Within r²SCAN+rVV10 shifted to the HSE06 gap, W3Se4S2 in P-6m2 is found to have a long-wavelength index of refraction of 3.37, an electronic contribution to the dielectric constant of 11.4, a real refractive index (589 nm) of 4.11, a long-wavelength birefringence of 0.715, a double refraction for 589 nm light of 1.431 and an energy at which direct absorption first reaches 1 per micrometre of 1.91 eV.
Within r²SCAN+rVV10 shifted to the HSE06 gap, C24H40O2 in P-1 is found to have a long-wavelength index of refraction of 1.64, an electronic contribution to the dielectric constant of 2.68, a real refractive index (589 nm) of 1.65, a long-wavelength birefringence of 0.111, a double refraction for 589 nm light of 0.125 and an Abbe no. of 49.
CdSbS2Br in C2/m was studied in r²SCAN shifted to the HSE06 gap, where its long-wavelength index of refraction equals 2.72, its electronic contribution to the dielectric constant equals 7.39, its real refractive index (589 nm) equals 3.00, its long-wavelength birefringence equals 0.376, its double refraction for 589 nm light equals 0.541 and its energy at which direct absorption first reaches 1 per micrometre equals 2.72 eV.
Within r²SCAN shifted to the HSE06 gap, RbK2CdF5 in Immm is found to have a long-wavelength index of refraction of 1.43, an electronic contribution to the dielectric constant of 2.05, a real refractive index (589 nm) of 1.44, a long-wavelength birefringence of 0.009, a double refraction for 589 nm light of 0.010 and an Abbe no. of 83.
K4Re2OCl10 in I4/mmm was studied in r²SCAN+rVV10 shifted to the HSE06 gap, where its long-wavelength index of refraction equals 1.91, its electronic contribution to the dielectric constant equals 3.65, its real refractive index (589 nm) equals 2.01, its long-wavelength birefringence equals 0.241, its double refraction for 589 nm light equals 0.392 and its energy at which direct absorption first reaches 1 per micrometre equals 3.20 eV.
Within r²SCAN shifted to the HSE06 gap, RbAsBrF3 in P-1 is found to have a long-wavelength index of refraction of 1.70, an electronic contribution to the dielectric constant of 2.87, a real refractive index (589 nm) of 1.73, a long-wavelength birefringence of 0.161, a double refraction for 589 nm light of 0.186 and an Abbe no. of 27.
Experimentally, As2O3 (claudetite, P21/c) has a size of the birefringence of 0.14 (greatest minus least index). Experimentally, As2O3 (isotropic, octahedral form, Fd-3m) has a refractive index of 1.755 (at 589 nm, made by sublimation). arsenic trioxide (As2O3) in P21 was studied in r²SCAN+rVV10 shifted to the HSE06 gap, where its long-wavelength index of refraction equals 1.93, its electronic contribution to the dielectric constant equals 3.72, its real refractive index (589 nm) equals 1.98, its long-wavelength birefringence equals 0.121, its double refraction for 589 nm light equals 0.138 and its Abbe no. equals 27.
CuScOS in R-3m was studied in r²SCAN shifted to the HSE06 gap, where its long-wavelength index of refraction equals 2.66, its electronic contribution to the dielectric constant equals 7.09, its real refractive index (589 nm) equals 2.88, its long-wavelength birefringence equals 0.154, its double refraction for 589 nm light equals 0.185 and its energy at which direct absorption first reaches 1 per micrometre equals 2.83 eV.
Within r²SCAN shifted to the HSE06 gap + SOC, BiMg2VO6 in Cmcm is found to have a long-wavelength index of refraction of 2.01, an electronic contribution to the dielectric constant of 4.03, a real refractive index (589 nm) of 2.07, a long-wavelength birefringence of 0.071, a double refraction for 589 nm light of 0.084 and an Abbe no. of 25.
SrMg30FeO32 in P4/mmm was studied in r²SCAN+U shifted to the HSE06 gap, where its long-wavelength index of refraction equals 1.74, its electronic contribution to the dielectric constant equals 3.02, its real refractive index (589 nm) equals 1.76, its long-wavelength birefringence equals 0.002, its double refraction for 589 nm light equals 0.003 and its Abbe no. equals 53.
Within r²SCAN+rVV10 shifted to the HSE06 gap, C12H11BrN2O in P-1 is found to have a long-wavelength index of refraction of 1.91, an electronic contribution to the dielectric constant of 3.65, a real refractive index (589 nm) of 2.06, a long-wavelength birefringence of 0.758, a double refraction for 589 nm light of 1.050 and an energy at which direct absorption first reaches 1 per micrometre of 3.04 eV.
Within r²SCAN+rVV10 shifted to the HSE06 gap, MgIBr in P21/m is found to have a long-wavelength index of refraction of 1.95, an electronic contribution to the dielectric constant of 3.80, a real refractive index (589 nm) of 2.00, a long-wavelength birefringence of 0.031, a double refraction for 589 nm light of 0.036 and an Abbe no. of 28.
When BiF3 (phase not stated) is measured, the refractive index is 1.74 (at 589 nm). bismuth trifluoride (BiF3) in Cmcm was studied in r²SCAN shifted to the HSE06 gap + SOC, where its long-wavelength index of refraction equals 1.88, its electronic contribution to the dielectric constant equals 3.52, its real refractive index (589 nm) equals 1.92, its long-wavelength birefringence equals 0.045, its double refraction for 589 nm light equals 0.045 and its Abbe no. equals 33.
RbTlZnBr4 in P21/m was studied in r²SCAN shifted to the HSE06 gap + SOC, where its long-wavelength index of refraction equals 1.90, its electronic contribution to the dielectric constant equals 3.60, its real refractive index (589 nm) equals 1.95, its long-wavelength birefringence equals 0.047, its double refraction for 589 nm light equals 0.054 and its Abbe no. equals 23.
As measured, ZnIn2Se4 (I-4) has an electronic permittivity of 6.84 (film, nanostructure, transmittance and reflectance). Within r²SCAN+rVV10 shifted to the HSE06 gap, zinc indium selenide (ZnIn2Se4) in R3m is found to have a long-wavelength index of refraction of 2.88, an electronic contribution to the dielectric constant of 8.30, a real refractive index (589 nm) of 3.31, a long-wavelength birefringence of 0.246, a double refraction for 589 nm light of 0.570 and an energy at which direct absorption first reaches 1 per micrometre of 0.80 eV.
Within r²SCAN+U shifted to the HSE06 gap, ZnNiMnO(PO4)2 in Pnma is found to have a long-wavelength index of refraction of 1.87, an electronic contribution to the dielectric constant of 3.51, a real refractive index (589 nm) of 1.93, a long-wavelength birefringence of 0.020, a double refraction for 589 nm light of 0.018 and an energy at which direct absorption first reaches 1 per micrometre of 3.56 eV.